Calculated properties

Crystal; Symmetry; Case; Functional; Remark; Result; observed
Al2 B2 Co1 Mn2(100); No. 65; 4.3 Å film; HSE06; doubtful: it includes the strain energy of another functional's geometry; surface energy γ 1.70 J/m²; -
ordered GaSe0.375S0.625; No. 8; -; PET-OMat-S+D3(BJ) (machine-learned potential); -; enthalpy of formation -0.65 eV/atom; -
Ag3 Na1 S4 Zr1; No. 215; -; r2SCAN+rVV10; -; electron band mass 0.34 m_e; -
Al12 Sr1; No. 139; neutral Al vacancy (site 3 of 3), 52-atom cell; PBEsol; -; D(E) averaged from about 0.4 eV below to about 0.4 eV above E_F 0.427 states/eV per atom; -
Al1 Nb2 Ru6 Ti3; No. 25; neutral Nb vacancy (site 1 of 2), 24-atom cell; HSE06; doubtful: the average over energy may be far from the value at the Fermi level itself, and can even change the other way; D(E) averaged from about 0.4 eV below to about 0.4 eV above E_F 0.256 states/eV per atom; -
M-yttrium orthotantalate; No. 15; substitutional Ir impurity at the Y site, 1 in 4; LDA; -; computed energy separation between the highest filled and lowest empty states 1.417 eV; -
KCO2H; No. 63; -; WC; doubtful: it includes the strain energy of another functional's geometry; enthalpy of formation -1.32 eV/atom; formation enthalpy -679.7 kJ/mol, or -1.409 eV/atom (298.15 K, critically evaluated thermochemical data)
Co1 H3 Lu1(100); No. 63; 5.3 Å film; HSE06; -; total magnetic moment per atom 0.38 μB per atom; -
ZrCu4Al8; Immm; neutral Al vacancy (site 3 of 4), 26-atom cell; r²SCAN; -; D(E) averaged from about 0.4 eV below to about 0.4 eV above E_F 0.267 states/eV per atom; -
Ga1 In4 P4 Sb1(100); No. 44; 8.4 Å film; HSE12s+SOC; -; electron affinity χ 3.78 eV; -
YNiGe; Pnma; -; r²SCAN; -; D(E) averaged from about 0.4 eV below to about 0.4 eV above E_F 0.538 states/eV per atom; -
Co3 Mn2 Si1(010); No. 65; 6.0 Å film; HISS; -; "D(E) averaged from about 0.2 eV below to about 0.2 eV above E_F 0.201 states/eV per atom; spin polarization P close to the Fermi level 52.48 %; maximum atom-resolved spin moment 4.084 μB"; -